Computed values

Ca3Li2Zn2P4 (calcium lithium zinc phosphide) (P-3m1, no. 164); DFT-PBEsol; heat of formation: -0.88 eV atom⁻¹
Ba3P2O2Se6 (P-3m1, no. 164), cell parameters taken from Ba3P2O2S6; DFT-HSE06; calculated band-gap energy: 1.62 eV
Hf3SSe5 (P31m, no. 157); HSE06+D3; crystal density: 7.077 g/cm^3; average distance from each atom to its closest neighbor: 2.601 Å; a-axis lattice constant: 6.432 Å; c-axis lattice parameter: 6.303 Å; average distance between Hf and its 6 nearest neighbours: 2.638 Å
Ba-Li-Sn compound BaLiSn (P63/mmc, no. 194); DFT-HSE06; mean density of states in a window of roughly ±0.2 eV centred on E_F: 0.919 states/eV per atom
Nb-Au compound NbAu (P4/mmm, no. 123); DFT (LDA); heat of formation: -0.17 eV atom⁻¹
InSBr (Pmn21); DFT (LDA); average volume per atom: 27.1 Å³ per atom
AgGaTe2 (I-42d); DFT-r2SCAN; average volume per atom: 30.7 Å³ per atom; vs measured: volume = 29.51 Å³/atom (diffraction)
Sc2NiPd (P4/mmm); HISS; average volume per atom: 16.8 Å³ per atom